First-principles data

- In3Co4Ge [Pmmm]: HSEsol calculated electronic band gap 0.00 eV
- Zn5Au [P-62m]: r²SCAN a-axis lattice constant 4.787 angstrom, c-axis lattice parameter 4.386 angstrom, ρ_calc 9.996 g/cc, ⟨d_NN⟩ 2.706 angstrom, shortest center-to-vertex distance in the Au coordination polyhedron 2.735 angstrom, distance from Au to its farthest first-shell neighbor 2.764 angstrom
- LuInTe2 [R3m]: N12 formation enthalpy -0.77 eV atom⁻¹
- Y2ZnNi3 [R-3m]: HISS+SOC volume 16.1 A^3/atom
- Hf2N2S [I4/mmm]: AM05 volume 19.6 A^3/atom
- cubic perovskite FeBaO3, pressure: 3 GPa: PBEsol (remark: without LO-TO splitting) ω_max(Γ) 461 cm⁻¹
- LaAlO3 [Imma]: HSE06 a-axis lattice constant 5.344 angstrom, lattice parameter b 7.549 angstrom, c-axis lattice parameter 5.365 angstrom, ρ_calc 6.563 g/cc, ⟨d_NN⟩ 2.013 angstrom; vs measured: LaAlO3 (pseudocubic perovskite, R-3c): density = 6.51 g/cm³ (single crystal, 298 K)
- Cd2Ba2As2O [I4/mmm]: LDA density of electronic states g(E) within roughly 0.2 eV on either side of the Fermi level 0.158 states/eV per atom
- Ba2HFI2 [P-4m2]: PET-MAD-S 1.6+D3(BJ) (machine-learned potential) frequency of the lowest Γ-point optical mode (negative values denote imaginary frequencies) 66.25 cm⁻¹
- GaAl4P5 [I-4m2]: HSE06 calculated smallest valence-to-conduction band gap at the same k-point 2.405 eV
- Pb2PtCaO6 [Cmmm]: PET-OMat-S (machine-learned potential) volume 14.8 A^3/atom
- Mg4CsPAs2 [P4/mmm], pressure: 1.5 GPa: vdW-DF-cx volume 25.0 A^3/atom
- Au4PdY [R3m]: r²SCAN formation enthalpy -0.57 eV atom⁻¹
- Sn2SrN2 [R-3m]: PBEsol on HSE06 bands+SOC 300 K electron mobility averaged over x, y and z 121.4 cm² V⁻¹ s⁻¹, μ_e,ab (300 K) 138.6 cm² V⁻¹ s⁻¹, c-axis electron mobility at room temperature 86.98 cm² V⁻¹ s⁻¹, μ_h (300 K, directional average) 51.49 cm² V⁻¹ s⁻¹, basal-plane hole mobility at room temperature 28.36 cm² V⁻¹ s⁻¹, c-axis hole mobility at room temperature 97.76 cm² V⁻¹ s⁻¹
- AlMgSr2 [P4mm]: HSE06 formation enthalpy 0.01 eV atom⁻¹
- Co3Pt6Ni2Pd [P-1]: PBEsol+SOC magnetic moment per atom 0.74 μB/atom
- β-V2O5 [P21/m], +1.2% [100] uniaxial strain: LDA calculated smallest valence-to-conduction band gap at the same k-point 1.628 eV; vs measured: unstrained V2O5 (Pmmn): smallest direct gap = 2.3 eV (powder, diffuse reflectance)
- Zn6Te5O [P31m]: PBEsol aggregate shear-wave velocity V_S 2.037 km/s, elastic Debye temperature θ_D 234.0 K
- Ga5P4Sb [I-4]: PBEsol m_h* (harmonic average over directions) 0.188 m_e, G_Hill 47.66 GPa, VRH-averaged elastic modulus E 118.4 GPa, single-crystal elastic constant C11 130.6 GPa, single-crystal elastic constant C12 44.18 GPa
- Al6PAs5 [C222]: r²SCAN average electron effective mass 0.31 m_e
- Mo2Pd5Ir [Amm2]: r²SCAN a-axis lattice constant 4.535 angstrom, lattice parameter b 5.423 angstrom, c-axis lattice parameter 9.613 angstrom, ρ_calc 12.87 g/cc, ⟨d_NN⟩ 2.684 angstrom, shortest center-to-vertex distance in the Mo coordination polyhedron 2.678 angstrom
- Mo2W2Si7Ge [I4mm], pressure: 4.5 GPa: PBEsol+DMFT largest persistent d-electron local moment in the paramagnet 0.000 Bohr magnetons, highest instantaneous on-site magnetic moment of the d electrons 1.665 Bohr magnetons, effective mass enhancement 1.030
- K3GeSe3 [C2/m]: PBEsol ε_s 9.3
- Sr2Ge [Fm-3m], -0.5% [111] uniaxial strain: PBEsol energy relative to the unstrained structure 0.098 meV per atom, tension-positive uniaxial stress -0.173 GPa